- orthorhombic VOCl [Pmmn, no. 59], -0.8% biaxial strain in the (001) plane: vdW-DF2 density of states within about 0.2 eV of the Fermi energy 0.668 states/eV per atom, DOS spin polarization near EF 100 %, largest atomic spin magnetic moment 1.956 μB, strain energy per atom 1.165 meV/atom, average of the two in-plane principal stresses (tension taken as positive) -1.427 GPa; vs experiment: unstrained VOCl (orthorhombic, Pmmn): ordered moment = 1.48 μB (for V, 4 K)
- rhombohedral ordered In1.5Ga0.5O3 [R3, no. 146], -0.8% biaxial strain in the (0001) plane: GGA-PBEsol volume per atom 11.8 A^3/atom
- half-Heusler PtYSb, -2% biaxial strain in the (001) plane: HSE calculated electronic band gap 0.85 eV; vs experiment: unstrained PtYSb (F-43m): band gap = 0.16 eV (high-temperature resistivity)
- rocksalt AgBr [Fm-3m, no. 225], started as P21/m: r2SCAN+D3(BJ)+SOC G_VRH 10.65 GPa, Young's modulus (Voigt–Reuss–Hill average) 29.81 GPa, stiffness matrix element C11 75.02 GPa, stiffness matrix element C12 36.16 GPa, stiffness matrix element C44 6.95 GPa, energy relative to the rock-salt phase 0.03 meV/atom; vs experiment: shear modulus = 9 GPa (rocksalt), Young's modulus = 25.3 GPa, C11 = 56.3 GPa (cubic, single crystal, 298 K), C12 = 33 GPa (single crystal, 293 K, ultrasonic), C44 = 7.2 GPa (bromyrite, single crystal, 299 K)
- orthorhombic Mo3TiN2 [Imm2, no. 44], +1.5% shear strain between [010] and [100]: optB88-vdW calculated electronic band gap 0.00 eV
- monoclinic ordered Sn1.5Ge0.5SiN4 [Pm, no. 6], +1.5% biaxial strain in the (100) plane: GGA-PBE strain energy per atom 3.757 meV/atom, average of the two in-plane principal stresses (tension taken as positive) 3.039 GPa
- La2YAl3O9 [P-3m1], +1.6% uniaxial strain along [11-20]: GGA-PBE CBM effective mass 0.54 m₀
- monoclinic Nb3Ti2HfN6 [C2/m, no. 12], +1% uniaxial strain along [001]: SevenNet-0 (machine-learned potential) strain energy per atom 0.640 meV/atom, longitudinal stress in uniaxial tension (+) or compression (−) 1.944 GPa
- monoclinic NiCo2FeB2 [Cm, no. 8], +2% biaxial strain in the (010) plane, other dimensions held: GGA-PBEsol ⟨dNN⟩ 2.120 angstrom, d_min(B–first shell) 2.082 angstrom, maximum first-shell B–neighbour separation r_max 2.174 angstrom
- monoclinic ZrHf2CN2 [C2/m, no. 12], Immm order: RPBE density of states within about 0.4 eV of the Fermi energy 0.256 states/eV per atom
- AuB3Sb3 [Pm]: PET-MAD-S 1.6 (machine-learned potential) minimum optical phonon frequency ω_min at the Γ point (imaginary modes negative) -74.81 cm⁻¹
- tetragonal MoCr3O12 [P4mm, no. 99]: PET-OMat-S (machine-learned potential) volume per atom 14.9 A^3/atom
- tetragonal ordered PbZr0.5Hf0.5O3 [P4/mmm, no. 123]: GGA-PBE stiffness matrix element C33 305.6 GPa, stiffness matrix element C44 67.39 GPa, polycrystalline Poisson's ratio ν (Hill average) 0.282, speed of sound (longitudinal, polycrystalline) 5.493 km/s, speed of sound (shear waves, polycrystal) 3.028 km/s, elastic-constant Debye temperature TD 411.5 K
- monoclinic MnHgS2 [Cm, no. 8], -2.4% biaxial strain in the (001) plane, other dimensions held: RPBE magnetic moment 0.00 μ_B/atom
- monoclinic ordered Sn0.25Si0.75O2 [C2/m, no. 12]: GGA-PBEsol (remark: doubtful: it includes the strain energy of another functional's geometry) ΔHf -2.39 eV per atom
- tetragonal Zr2N [P4_2/mnm, no. 136]: GGA-PBEsol density of states within about 0.2 eV of the Fermi energy 0.500 states/eV per atom